First-principles data

Compound; Symmetry; Case; Functional; Remark; Result; expt.
Cd3HgS3Se; Pm; +1.5% axial strain in the [001] direction; DFT (PBEsol); -; CBM effective mass 0.06 m_0; -
La4N2Se3; Pnnm; keeping the La4N2S3 lattice; HSE06 hybrid DFT; -; computed smallest direct gap 2.255 eV; -
GeTiO3; Amm2; -; DFT (PBE); doubtful; CBM effective mass 1.58 m_0; -
rock-salt LuS; Fm-3m; -3% biaxial strain in the (110) plane; DFT (PBEsol); -; cell volume per atom 18.1 Å^3/atom; unstrained LuS (Fm-3m): volume = 19.21 Å³/atom (diffraction)
Sc2GaAlO6; R3; -; DFT (PBE); without LO-TO splitting; highest Γ-point phonon frequency 645 cm⁻¹; -
GeSi2N4; Cc; -0.5% axial strain in the [010] direction; HSE06@PBE; -; computed Eg 4.77 eV; -
antimony(III) telluride (Sb2Te3); Pnma; -2.4% axial strain in the [001] direction; PBE+D3(BJ); -; cell volume per atom 31.5 Å^3/atom; unstrained Sb2Te3 (R-3m): volume = 31.97 Å³/atom (302 K, diffraction)
Ti3MoSi3Ge; Pm; -2% axial strain in the [100] direction; r2SCAN meta-GGA; -; "density of states within about 0.2 eV of the Fermi energy 0.514 states/eV per atom; energy relative to the unstrained structure 2.816 meV/atom; stress along the uniaxial loading direction (positive for tension) -2.946 GPa"; -
romarchite (tin monoxide); -; -; DFT-LDA; -; cell volume per atom 16.6 Å^3/atom; volume = 17.46 Å³/atom (diffraction)
PtCo4Al7; Pmmm; -; DFT (PBE); -; ΔHf -0.41 eV/atom; -
HfMoN2; P4/nmm; -; DFT (PBE); -; "density ρ 11.51 g/cm³; mean nearest-neighbour distance 2.195 Å; lattice parameter a 3.103 Å; length of lattice vector c 9.069 Å; Mo-site bond length averaged over the 6 nearest neighbours 2.218 Å"; -
ScGaNb2O8; C222; -; DFT (PBEsol); -; cell volume per atom 12.7 Å^3/atom; -
FeIr3Ni2Si3; P3m1; -; r2SCAN meta-GGA; -; ΔHf -0.24 eV/atom; -
ω-titanium; -; -; r2SCAN meta-GGA; -; density of states within about 0.2 eV of the Fermi energy 0.793 states/eV per atom; -
bcc tantalum; -; biaxially strained by +4.5% in the (110) plane; TPSS; -; cell volume per atom 18.7 Å^3/atom; unstrained Ta (Im-3m): volume = 18.06 Å³/atom (diffraction)
CuPt-ordered In0.5Ga0.5P; R3m; (0001) biaxial strain, ε∥ = +2%, ε⊥ = 0; PET-OMAD-S (machine-learned potential); -; "energy relative to the unstrained structure 9.174 meV/atom; mean in-plane stress (negative in compression) 3.087 GPa"; -